Simulation summary

Cd₄HgZnSe₆ in #8, pressure: 4 GPa / DFT-PBE / a: 18.50 Å / b lattice parameter: 4.221 Å / unit cell dimension c: 8.471 Å / ρ: 6.137 g cm⁻³ / average nearest-neighbor distance: 2.558 Å / average Se-site bond length (4 nearest neighbors): 2.595 Å
PtNi3Si4 in Pmc21 / DFT-PBE / a: 3.409 Å / b lattice parameter: 11.53 Å / unit cell dimension c: 5.306 Å / ρ: 7.697 g cm⁻³ / average nearest-neighbor distance: 2.319 Å / min. Pt–1NN distance: 2.386 Å
Ga₃PAsSb in #8 / DFT-PBEsol / a: 13.43 Å / b lattice parameter: 4.057 Å / unit cell dimension c: 5.725 Å / ρ: 5.139 g cm⁻³ / average nearest-neighbor distance: 2.421 Å / lattice angle β of the conventional cell: 115.2 deg
AlNbO₄ in #14 / DFT-PBE / a: 4.851 Å / b lattice parameter: 4.911 Å / unit cell dimension c: 4.859 Å / ρ: 5.278 g cm⁻³ / average nearest-neighbor distance: 1.936 Å / lattice angle β of the conventional cell: 91.49 deg
SnGe₃ in #156, uniaxial [0001] strain of +2.4% / DFT-PBEsol / a: 4.151 Å / unit cell dimension c: 13.99 Å / ρ: 5.353 g cm⁻³ / average nearest-neighbor distance: 2.544 Å / min. Ge–1NN distance: 2.497 Å / distance from Ge to its farthest first-shell neighbor: 2.700 Å
Sr₂HfSnO₆ in #123, pressure: 2.5 GPa / DFT-PBEsol / a: 5.729 Å / unit cell dimension c: 4.075 Å / ρ: 7.058 g cm⁻³ / average nearest-neighbor distance: 2.195 Å / average Hf-site bond length (6 nearest neighbors): 2.031 Å
HfTi₂VO₈ in #3, ε_biax = +1.6% in the (010) plane / DFT-PBEsol / a: 4.684 Å / b lattice parameter: 5.423 Å / unit cell dimension c: 5.036 Å / ρ: 5.885 g cm⁻³ / average nearest-neighbor distance: 1.889 Å / min. Ti–1NN distance: 1.871 Å
GaAlO3 in R-3 / DFT-PBE / a: 4.932 Å / unit cell dimension c: 13.41 Å / ρ: 5.104 g cm⁻³ / average nearest-neighbor distance: 1.899 Å / min. O–1NN distance: 1.890 Å / distance from O to its farthest first-shell neighbor: 2.132 Å
In₂WO₆ in #136, ε_biax = +2% in the (001) plane / DFT-PBE / a: 4.975 Å / unit cell dimension c: 9.528 Å / ρ: 7.176 g cm⁻³ / average nearest-neighbor distance: 1.999 Å / min. W–1NN distance: 1.931 Å / distance from W to its farthest first-shell neighbor: 1.978 Å
Ba2SbVO6 in I4/mmm / PBE+U / a: 5.757 Å / unit cell dimension c: 8.330 Å
gamma-Ca₂SiO₄, ε_biax = -1% in the (100) plane / DFT-PBEsol / a: 11.32 Å / b lattice parameter: 6.660 Å / unit cell dimension c: 5.020 Å / ρ: 3.023 g cm⁻³ / average nearest-neighbor distance: 1.831 Å / min. Si–1NN distance: 1.632 Å [experimental value: Ca2SiO4 (Pnma): a = 11.371, b = 6.782, c = 5.091 Å (diffraction, on the paper's own axes); unstrained Ca2SiO4 (γ, Pnma): density = 2.965 g/cm³ (298 K)]
ScInN₂ in #156, ε_biax = +1.5% in the (0001) plane / DFT-PBEsol / a: 3.589 Å / unit cell dimension c: 5.337 Å / ρ: 5.238 g cm⁻³ / average nearest-neighbor distance: 2.118 Å / min. N–1NN distance: 2.098 Å / distance from N to its farthest first-shell neighbor: 2.186 Å
bcc Ta / DFT-PBEsol / a: 3.282 Å / ρ: 16.99 g cm⁻³ / average nearest-neighbor distance: 2.843 Å [experimental value: a = 3.303 Å (body-centered cubic, 293 K), density = 16.6 g/cm³ (bulk)]
K₃TaNb₂O₉ in #123 / DFT-PBEsol / a: 3.987 Å / unit cell dimension c: 11.96 Å / ρ: 5.483 g cm⁻³ / average nearest-neighbor distance: 2.157 Å / min. Nb–1NN distance: 1.992 Å / distance from Nb to its farthest first-shell neighbor: 1.994 Å
Ge₂Bi₂Te₅ in #8, ε_biax = +0.8% in the (001) plane / DFT-PBE / a: 13.94 Å / b lattice parameter: 6.247 Å / unit cell dimension c: 9.799 Å / ρ: 6.522 g cm⁻³ / average nearest-neighbor distance: 2.876 Å / min. Ge–1NN distance: 2.744 Å [experimental value: unstrained Ge2Bi2Te5 (trigonal, P-3m1): density = 7.28 g/cm³ (87 K, calculated from lattice parameters)]
1T-PtSe₂ in #164, ε_biax = +2.4% in the (0001) plane / PBE+D3(BJ) / a: 3.862 Å / unit cell dimension c: 4.658 Å / ρ: 9.742 g cm⁻³ / average nearest-neighbor distance: 2.548 Å / min. Pt–1NN distance: 2.548 Å / distance from Pt to its farthest first-shell neighbor: 2.548 Å [experimental value: unstrained PtSe2 (1T bulk, P-3m1): a = 3.727 Å; unstrained PtSe2 (P-3m1): density = 9.53 g/cm³]
InGaO₃ in #148, ε_biax = -2.4% in the (0001) plane / DFT-PBEsol / a: 5.116 Å / unit cell dimension c: 14.43 Å / ρ: 7.084 g cm⁻³ / average nearest-neighbor distance: 1.966 Å / min. Ga–1NN distance: 1.935 Å / distance from Ga to its farthest first-shell neighbor: 2.044 Å
cubic antiperovskite Ca₃SnO / DFT-PBE / a: 4.838 Å / ρ: 3.738 g cm⁻³ / average nearest-neighbor distance: 2.620 Å / min. O–1NN distance: 2.419 Å / distance from O to its farthest first-shell neighbor: 2.419 Å [experimental value: a = 4.827 Å (single crystal, 295 K, single-crystal X-ray diffraction)]
ReSSe in #187 / PBE+D3(BJ) / a: 3.161 Å / unit cell dimension c: 12.35 Å / ρ: 9.239 g cm⁻³ / average nearest-neighbor distance: 2.465 Å
SrTi2B2O7 in R32 / DFT-PBEsol / a: 5.101 Å / unit cell dimension c: 24.96 Å / ρ: 2.808 g cm⁻³ / average nearest-neighbor distance: 1.585 Å / min. Ti–1NN distance: 1.812 Å / distance from Ti to its farthest first-shell neighbor: 1.946 Å
CsMn₂P₂ in #139 / DFT-PBEsol / a: 3.757 Å / unit cell dimension c: 14.48 Å / ρ: 4.950 g cm⁻³ / average nearest-neighbor distance: 2.514 Å / min. Mn–1NN distance: 2.251 Å / distance from Mn to its farthest first-shell neighbor: 2.251 Å [experimental value: a = 4.074, c = 14.12 Å (10 K, X-ray powder diffraction)]
AuSn₄ in #68 / DFT (LDA) / a: 6.498 Å / b lattice parameter: 11.67 Å / unit cell dimension c: 6.395 Å / ρ: 9.202 g cm⁻³ / average nearest-neighbor distance: 2.838 Å / min. Au–1NN distance: 2.838 Å [experimental value: a = 6.516 Å (298 K, Bond X-ray diffractometry, on the paper's own axes); AuSn4 (Aea2): density = 8.931 g/cm³ (297.8 K, specific gravity of alloy at this composition)]
CsRbFe₄As₄ in #65, ε_biax = -3.6% in the (100) plane / DFT-PBE / a: 5.420 Å / b lattice parameter: 14.72 Å / unit cell dimension c: 5.119 Å / ρ: 6.030 g cm⁻³ / average nearest-neighbor distance: 2.550 Å / min. Cs–1NN distance: 3.430 Å
HfNbCN in #123 / DFT-PBEsol / a: 3.152 Å / unit cell dimension c: 4.512 Å / ρ: 11.02 g cm⁻³ / average nearest-neighbor distance: 2.228 Å / min. N–1NN distance: 2.228 Å / distance from N to its farthest first-shell neighbor: 2.256 Å